Calculated properties

DFT (r2SCAN) gives CrMoN₂ (P3̄m1) (uniaxial strain ∥ [11̄00]: +2.25%, transverse dimensions constant) a calculated band gap of 0.0 eV.
DFT (r2SCAN) gives Ni2Si (Fm-3m) a formation energy of -0.4 eV/atom. As measured, Ni2Si (Pnma) has a formation enthalpy of -141 kJ/mol (thermochemical value of Oelsen and Samson-Himmelstjerna).
MACE-MPA-0 (machine-learned potential) predicts that ordered Ge₀.₁₂₅Si₀.₈₇₅ (P4̄3m) (ε_[111] = +2%, uniaxial) has an energy relative to the unstrained cell of 3.757 meV/atom and a uniaxial stress, positive in tension of 2.902 GPa.
DFT (LDA) predicts that TiAlNb5Ru7 (Amm2) (+3% uniaxial strain along [010]) (remark: doubtful: the average over energy may be far from the value at the Fermi level itself, and can even change the other way) has a density of states within about 0.4 eV of the Fermi level of 0.789 states/eV per atom.